r²SCAN run on rock-salt ScN in Fm-3m (remark: without LO-TO splitting) finished: highest-frequency Γ mode without LO–TO splitting = 301 cm⁻¹; vs lab value: ScN (Fm-3m): highest zone-centre phonon = 340.7 cm⁻¹ (film, spectroscopic ellipsometry)
HSE06 run on orthorhombic Ca2IrO3 in Immm, no. 71 (remark: without LO-TO splitting) finished: highest-frequency Γ mode without LO–TO splitting = 849 cm⁻¹
PBEsol run on tetragonal Ta3TiV2C6 in P4mm, no. 99 (remark: without LO-TO splitting) finished: highest-frequency Γ mode without LO–TO splitting = 733 cm⁻¹
HSE06 run on B19 VPt in Pmma, +1.6% uniaxial strain along [010] (remark: without LO-TO splitting) finished: highest-frequency Γ mode without LO–TO splitting = 236 cm⁻¹
r²SCAN run on orthorhombic Lu2Mn3NiSn4 in C222, no. 21, fixed Lu2Mn3NiGe4 cell (remark: doubtful: a control may not isolate what it is meant to, or may not be quite as described; without LO-TO splitting) finished: highest-frequency Γ mode without LO–TO splitting = 367 cm⁻¹
r²SCAN run on cubic NiP2 in Pa-3 (remark: without LO-TO splitting) finished: highest-frequency Γ mode without LO–TO splitting = 492 cm⁻¹
PET-OMat-S+D3(BJ) (machine-learned potential) run on monoclinic In3GaAlP5 in Cm, no. 8 (remark: without LO-TO splitting) finished: highest-frequency Γ mode without LO–TO splitting = 429 cm⁻¹
r²SCAN run on SrY2F8 in C2/m, -1% uniaxial strain along [001] (remark: without LO-TO splitting) finished: highest-frequency Γ mode without LO–TO splitting = 458 cm⁻¹
r²SCAN run on monoclinic Mg3CdSSeTe2 in Cm, no. 8, at 1 GPa (remark: without LO-TO splitting) finished: highest-frequency Γ mode without LO–TO splitting = 319 cm⁻¹
PBEsol run on tetragonal gallium vanadate (GaVO4) in I4_1/a, no. 88 (remark: without LO-TO splitting) finished: highest-frequency Γ mode without LO–TO splitting = 846 cm⁻¹
LDA run on CdZr2Al in P4/mmm (remark: without LO-TO splitting) finished: highest-frequency Γ mode without LO–TO splitting = 315 cm⁻¹
PET-OMat-S+D3(BJ) (machine-learned potential) run on monoclinic GaCl2I in C2/m, no. 12, at 1.5 GPa (remark: without LO-TO splitting) finished: highest-frequency Γ mode without LO–TO splitting = 401 cm⁻¹
PBEsol run on GaAl5P5As in Cm, at 3 GPa (remark: without LO-TO splitting) finished: highest-frequency Γ mode without LO–TO splitting = 457 cm⁻¹
PBEsol run on TiAuAl in F-43m (remark: without LO-TO splitting) finished: highest-frequency Γ mode without LO–TO splitting = 277 cm⁻¹
PBEsol run on Cd2SnSiAs4 in I-42m, +3.6% uniaxial strain along [100], other dimensions held (remark: without LO-TO splitting) finished: highest-frequency Γ mode without LO–TO splitting = 364 cm⁻¹
HSE06 run on WRu3Al2 in P4/mmm, +2% biaxial strain in the (100) plane, other dimensions held (remark: without LO-TO splitting) finished: highest-frequency Γ mode without LO–TO splitting = 367 cm⁻¹
PBEsol run on tetragonal Al4PAs3 in P-4m2, no. 115 (remark: without LO-TO splitting) finished: highest-frequency Γ mode without LO–TO splitting = 426 cm⁻¹
PBEsol run on rhombohedral In4AlP2As3 in R3m, no. 160 (remark: without LO-TO splitting) finished: highest-frequency Γ mode without LO–TO splitting = 357 cm⁻¹
PBEsol run on LiMgPdSn-type TiFeCoAl (remark: without LO-TO splitting) finished: highest-frequency Γ mode without LO–TO splitting = 364 cm⁻¹
r²SCAN run on Ge2Sn2S3Se in R3m, +2.25% shear strain between [1-100] and [0001] (remark: doubtful: it relaxed to a cell whose proportions differ from the given one's by over 8%; without LO-TO splitting) finished: highest-frequency Γ mode without LO–TO splitting = 266 cm⁻¹
SOGGA run on tetragonal Hf4RuCo in I422, no. 97 (remark: without LO-TO splitting) finished: highest-frequency Γ mode without LO–TO splitting = 253 cm⁻¹
r²SCAN run on monoclinic YSc3O8 in Cm, no. 8, (010) in-plane biaxial strain of -1.6% (remark: without LO-TO splitting) finished: highest-frequency Γ mode without LO–TO splitting = 958 cm⁻¹
r²SCAN run on orthorhombic GeSi5C2 in Amm2, no. 38 (remark: without LO-TO splitting) finished: highest-frequency Γ mode without LO–TO splitting = 633 cm⁻¹
PET-OMat-S (machine-learned potential) run on cubic Mg6Al2N in Fm-3m, no. 225 (remark: without LO-TO splitting) finished: highest-frequency Γ mode without LO–TO splitting = 455 cm⁻¹